{"compound": "ordered Cs1.5Rb0.5AuP", "space_group": "Pm, no. 6", "system": "under biaxial strain of -3% in the (001) plane", "method": "r2SCAN", "volume [Å³ per atom]": 33.6}
{"compound": "RhNiSi4", "space_group": "R-3m", "method": "PBEsol", "volume [Å³ per atom]": 14.0}
{"compound": "CaLaPrZn", "space_group": "I4/mmm", "method": "PET-OMat-S (machine-learned potential)", "volume [Å³ per atom]": 33.2}
{"compound": "Ru2CuAl3", "space_group": "Cmmm, no. 65", "system": "external pressure of 7.5 GPa", "method": "r2SCAN", "volume [Å³ per atom]": 12.6}
{"compound": "Ru3Rh2Pt", "space_group": "P3m1, no. 156", "method": "mBEEF", "volume [Å³ per atom]": 13.6}
{"compound": "CaBi2ZrO6", "space_group": "R3, no. 146", "system": "external pressure of 1.5 GPa", "method": "r²SCAN+D3(BJ)", "volume [Å³ per atom]": 14.6}
{"compound": "pyrophanite (TiMnO3)", "observed": "volume 10.89 Å³/atom (diffraction)", "method": "r2SCAN", "remark": "not the ground state", "volume [Å³ per atom]": 10.8}
{"compound": "Ti2InC MAX phase", "method": "r2SCAN", "volume [Å³ per atom]": 15.0}